Calculated properties

Experiment gives MoC (P-6m2) a formation enthalpy of -0.0435 eV/atom (simple hexagonal, 298 K).
Task: estimate the optB88-vdW//rev-vdW-DF2 result for γ-MoC [P-6m2] (remark: not checked against measurements).
Answer: E_f -0.17 eV atom⁻¹

Measurements on ZrSi2 (Cmcm) find a formation enthalpy of -151 kJ/mol (C49, 298 K).
Task: estimate the r2SCAN+rVV10 on rescaled r2SCAN geometries result for ZrSi2 [Cmcm].
Answer: E_f -0.68 eV atom⁻¹

Task: estimate the optB88-vdW//rev-vdW-DF2 result for orthorhombic MoF6 (molybdenum(VI) fluoride) [Pnma] (remark: not checked against measurements; has imaginary modes).
Answer: E_f -2.65 eV atom⁻¹

Experimentally, MoSi2 (I4/mmm) has a formation enthalpy of -132 kJ/mol, or -0.455 eV/atom (298 K, Knudsen effusion).
Task: estimate the r²SCAN result for tetragonal MoSi2 (moly disilicide) [I4/mmm].
Answer: E_f -0.47 eV atom⁻¹

Task: estimate the RPBE//rev-vdW-DF2 result for orthorhombic dicobalt phosphide (remark: not checked against measurements; a lower electronic state may exist).
Answer: E_f (from solid Co and black phosphorus) -0.47 eV atom⁻¹

Task: estimate the rev-vdW-DF2 result for rhombohedral WCl3 (tungsten trichloride) [R-3] (remark: not checked against measurements; has imaginary modes; open d shells are described poorly without a U).
Answer: E_f -0.95 eV atom⁻¹

Q: What does optB88-vdW//rev-vdW-DF2 give for trigonal TiBr2 (titanium(II) bromide) [P-3m1] (remark: not checked against measurements; has imaginary modes; open d shells are described poorly without a U)?
A: The E_f (from solid Ti and Br₂ gas) is -1.35 eV atom⁻¹.

Task: estimate the optB88-vdW//rev-vdW-DF2 result for MoO2I2 [C2/c] (remark: not checked against measurements; has imaginary modes).
Answer: E_f (from solid Mo and O₂ gas and I₂ gas) -1.45 eV atom⁻¹

Task: estimate the rev-vdW-DF2 result for orthorhombic MoP2 (molybdenum diphosphide) [Cmc2_1] (remark: not checked against measurements).
Answer: E_f (from solid Mo and black phosphorus) -0.56 eV atom⁻¹

In experiments on TiSi2 (Fddd), the formation enthalpy is -0.62 eV/atom (orthorhombic).
Q: What does RPBE on rescaled r2SCAN geometries give for orthorhombic TiSi2 (titanium disilicide) [Fddd]?
A: The E_f is -0.52 eV atom⁻¹.

Task: estimate the r2SCAN+rVV10//rev-vdW-DF2 result for orthorhombic Hf2Al3 [Fdd2].
Answer: E_f -0.48 eV atom⁻¹

Q: What does rev-vdW-DF2 give for C36 TaZn2 [P63/mmc] (remark: not checked against measurements)?
A: The E_f is -0.09 eV atom⁻¹.

Measurements on V2O3 (R-3c) find a formation enthalpy of -1213 kJ/mol (298 K).
Q: What does r2SCAN+rVV10//rev-vdW-DF2 give for corundum divanadium trioxide (remark: not checked against measurements; open d shells are described poorly without a U; a lower electronic state may exist)?
A: The E_f is -2.68 eV atom⁻¹.

Experiment gives NbO (Pm-3m) a formation enthalpy of -98.4 kcal/mol (298 K, solid-electrolyte emf).
Task: estimate the optB88-vdW//rev-vdW-DF2 result for NbO [Pm-3m] (remark: not checked against measurements; has imaginary modes).
Answer: E_f -2.24 eV atom⁻¹

Q: What does rev-vdW-DF2 give for monoclinic CoP2 (cobalt diphosphide) [P2_1/c] (remark: not checked against measurements)?
A: The E_f (from solid Co and black phosphorus) is -0.59 eV atom⁻¹.

As measured, Hf2Si (I4/mcm) has a formation enthalpy of -188.3 kJ/mol.
Q: What does optB88-vdW//rev-vdW-DF2 give for Hf2Si [I4/mcm]?
A: The E_f is -0.67 eV atom⁻¹.